Q: What does GFN1-xTB (tight binding) give for Ga5PAs3Sb [R3m] (remark: without LO-TO splitting)?
A: The highest phonon wavenumber at q = 0 (without LO–TO splitting) is 313 cm-1.

Task: estimate the PBEsol0 result for CsPbCO$_{3}$F [P$\bar{6}$m2, #187] (remark: without LO-TO splitting).
Answer: highest phonon wavenumber at q = 0 (without LO–TO splitting) 1493 cm-1
Measurements on it find a highest zone-centre phonon of 1407 cm⁻¹ (vibrational spectroscopy).

Q: What does MACE-MPA-0+D3(BJ) (machine-learned potential) give for ordered Sb$_{2}$Se$_{2}$Te$_{0.5}$S$_{0.5}$ [P2/m, #10] (biaxially strained by -1.5% in the (001) plane) (remark: without LO-TO splitting)?
A: The highest phonon wavenumber at q = 0 (without LO–TO splitting) is 213 cm-1.

Q: What does r²SCAN give for the mercury lead tin telluride HgPbSn$_{2}$Te$_{4}$ [P2/m, #10] (remark: without LO-TO splitting)?
A: The highest phonon wavenumber at q = 0 (without LO–TO splitting) is 117 cm-1.